First-principles data

Calculations on C20H17N3O3 (P1) (at 1.5 GPa) with rVV10 yield a V/N of 8.8 Å3/atom. When C20H17N3O3 (P1) at ambient pressure is measured, the volume is 10.45 Å³/atom (293 K, diffraction).

With PBEsol, we obtain for Zr3P (I-4) a V/N of 19.2 Å3/atom.

With r2SCAN+D3(BJ), we obtain for TiPt2S2Se4 (P-3m1) (+1% biaxial strain in the (0001) plane) a V/N of 20.9 Å3/atom.

With PBEsol, we obtain for AgTi (P4/mmm) a bulk modulus of 128 GPa.

Calculations on TiGeO4 (I-4) (on the lattice of SiGeO4) with HSE06 yield an energy at which optical absorption first reaches 10 per micrometre of 6.715 eV, a reflectance R at λ = 589 nm of 6.685 %, a n(589 nm) of 1.697, a k at 589 nm of 0.000, a n(193 nm) of 2.221 and a k at 193 nm of 0.034.

Calculations on WMoHfN3 (Imm2) (under an applied pressure of 7.5 GPa) with PBEsol yield a DOS within ~0.2 eV of E_F of 0.472 states/eV per atom.

Calculations on Al4Ag2PtCo (P4mm) with PBEsol+SOC yield a DOS within ~0.2 eV of E_F of 0.329 states/eV per atom, a largest local magnetic moment (spin contribution) of 0.595 μ_B and a magnitude of the largest atomic orbital magnetic moment of 0.020 μ_B.

Calculations on AlAg2Ni3 (C2/m) with PBEsol yield a DOS within ~0.2 eV of E_F of 0.490 states/eV per atom.